DFT results

DFT-PBEsol gives tetragonal Hf2PdTe2 [I4/mmm, tetragonal] a G-modulus of 36 GPa and a Young's modulus E of 92 GPa. r2SCAN+rVV10 predicts that the (10-1) surface of In2Se5 [C2/m] (remark: perhaps lowered by a distortion) has a surface energy γ of 0.17 J m⁻². DFT (LDA) gives cubic Al7Pd16Nb6 [Fm-3m, cubic] a G-modulus of 68 GPa and a Young's modulus E of 184 GPa. r2SCAN+rVV10 gives tetragonal ZnCl2 (zinc chloride) [P4_2/mnm, tetragonal] a volume of 20.6 Å³ per atom. In experiments on ZnCl2 (P21/c), the volume is 25.10 Å³/atom (diffraction). DFT (r2SCAN) gives monoclinic PuLuO4 [C2/m, monoclinic] a mass per unit volume of 10.95 g cm⁻³, a ΔE vs. competing phases of 19 meV/atom and an atomization energy per atom of 6.61 eV/atom. DFT (r2SCAN) predicts that orthorhombic InNiCu2 (010) [Cmcm, orthorhombic] (spin-paired calculation) has a workfunction of 4.46 eV. DFT (r2SCAN) predicts that HfTiRu2 [P4/mmm] has a G-modulus of 112 GPa and a Young's modulus E of 287 GPa. r2SCAN+rVV10, without spin-orbit coupling, averaged at 300 K, over all directions gives monoclinic PbBaS2 [P2_1/c, monoclinic] an avg. m_h* of 0.50 m_0. r2SCAN+rVV10 predicts that monoclinic Hf3Ge7TcSiF32 [Pm, monoclinic] has a mass per unit volume of 4.59 g cm⁻³, a ΔE vs. competing phases of 118 meV/atom and an atomization energy per atom of 4.90 eV/atom. DFT (r2SCAN) gives tetragonal Fe8B2Sb [P422, tetragonal] a volume of 11.9 Å³ per atom. DFT (r2SCAN) gives tetragonal YCsH4 [P4/nbm, tetragonal] a formation enthalpy of -0.42 eV/atom. r2SCANh predicts that trigonal Zn12Mg5SrN12 [P-31m, trigonal] has a formation enthalpy of -0.31 eV/atom. DFT-PBEsol predicts that tetragonal Nb14Cs5O20 [I4/mmm, tetragonal] has a G-modulus of 51 GPa and a Young's modulus E of 128 GPa. DFT (r2SCAN) gives the (001) surface of RaPdSi [Pnma] a surface energy γ of 0.53 J m⁻². DFT (r2SCAN) gives orthorhombic Al2Fe4TaTiH [Pmmm, orthorhombic] a net magnetization of 0.00 μ_B/atom. DFT (r2SCAN) gives a neutral oxygen-site vacancy (VO) in orthorhombic TaAlBe8Pb2O14 [Pmc2_1, orthorhombic] a ΔM_tot per vacancy of 0.00 μ_B. hybrid DFT (HSE06) gives hexagonal Sr10As6O26 [P-6, hexagonal] a computed band gap of 3.99 eV. r2SCAN+rVV10, against HSE06's band edges gives sodium incorporated on the cadmium sublattice (NaCd) in triclinic Be3ZnCd4S8 [P1, triclinic] a deepest defect transition level, from the nearer of the VBM and CBM of 0.46 eV and an E_A − E_V of the dopant of 0.46 eV. DFT (r2SCAN) predicts that Sr3NiCu3 [C2/m] has a net magnetization of 0.00 μ_B/atom. DFT (r2SCAN) predicts that monoclinic Ti9O2N8 (10-3) [C2/m, monoclinic] has a surface energy γ of 1.35 J m⁻². DFT (r2SCAN) gives the (100) surface of Cu5PdSe4 [P-4] a surface energy γ of 0.45 J m⁻². hybrid DFT (HSE06) predicts that triclinic Zr15AuBi16O56 [P1, triclinic] has a computed band gap of 1.96 eV. DFT (r2SCAN) predicts that cubic AlFe4Si3 [Im-3m, cubic] has a net magnetization of 0.00 μ_B/atom. r2SCAN+rVV10, against HSE06's band edges predicts that hydrogen at an interstitial site (H_i) in monoclinic SnHgAg2Se3S [Cm, monoclinic] has a formation energy of interstitial H⁺ with the Fermi level at the valence band maximum of 0.47 eV. DFT (r2SCAN) gives KTa7Nb2C9 [P4/mmm] a net magnetization of 0.00 μ_B/atom. r2SCAN+rVV10 gives hexagonal Al6GaSb7 [P6_3, hexagonal] a ΔE vs. competing phases of 9 meV/atom. hybrid DFT (HSE06) predicts that orthorhombic WMg3N4 [Pmn2_1, orthorhombic] has a computed minimum vertical gap between the valence and conduction bands of 5.02 eV, a computed band gap with SOC of 4.83 eV, a mass per unit volume of 5.07 g cm⁻³ and a ΔE vs. competing phases of -106 meV/atom. DFT (r2SCAN) gives the (0001) surface of Ca4SnSe2S3 [R-3m] a surface energy γ of 0.21 J m⁻². DFT (r2SCAN) gives cubic HfCd6O8 [Fm-3m, cubic] a weighted surface energy of the Wulff shape of 0.84 J m⁻², an equilibrium crystal shape (ECS) flatness of 1, an elongation ratio of the Wulff shape of 1 and a formation energy E_f of 5 nm NPs of -1.594 eV/atom. DFT (r2SCAN) predicts that Fe4As5Se3 [P1] has a G-modulus of 96 GPa and a Young's modulus E of 227 GPa. DFT (r2SCAN) gives orthorhombic PbCu2La2 (010) [Cmmm, orthorhombic] a surface energy γ of 0.95 J m⁻². HSE06 with spin-orbit coupling predicts that tetragonal BeTe (beryllium telluride) [P4_2/mnm, tetragonal] has a computed band gap of 2.32 eV. In the lab, BeTe (zinc blende, F-43m) shows a band gap of 2.8 eV (300 K, indirect, optical reflection).